CaBe2As2 [P-3m1, #164] by GW (G₀W₀@PBEsol) -> computed direct band gap 2.361 eV
Ga5AlP6 [Pm] by WC -> computed direct band gap 1.561 eV
PbMg3S4 [R3m, #160], pressurized to 3 GPa by PBEsol -> computed direct band gap 1.627 eV
ordered GaSe0.25S0.75 [P3m1, #156] by HSE06@PBE -> computed direct band gap 2.233 eV
Ta3VO10 [Pm, #6], biaxial ε_∥ = +1.5%, (100) plane by r2SCANh -> computed direct band gap 2.656 eV
ordered Zr0.5Ti0.5O2 [P21/m, #11] by PBEsol -> computed direct band gap 2.888 eV [experiment: Zr0.5Ti0.5O2 (alloy, Pbcn): band gap 3.65 eV (diffuse reflectance at room temperature)]
magnesium metagermanate [R32, #155], biaxial ε_∥ = -2.4%, (0001) plane by HSE06 -> computed direct band gap 5.124 eV [experiment: unstrained MgGeO3 (Pbca): optical gap 5.68 eV (polycrystal, 295 K, diffuse reflectance)]
InGaPAs [P3m1, #156] by GW (G₀W₀@PBE) -> computed direct band gap 0.814 eV
GaAl2N3 [P3m1, #156], biaxial ε_∥ = -0.5%, (0001) plane by HSE06@PBE -> computed direct band gap 4.106 eV [experiment: GaAl2N3 (alloy, P63mc): band gap 4.87 eV (film, optical transmittance and reflectance)]
Pb2ZrSnO6 [P4mm, #99], (100) plane strained biaxially by -2.25%, remaining dimensions unchanged by PBE -> computed direct band gap 2.574 eV
GeTiO4 [Cmmm, #65] by GW (G₀W₀@LDA) -> computed direct band gap 2.915 eV
2H delafossite copper indium oxide by GW (G₀W₀@PBE) -> computed direct band gap 1.935 eV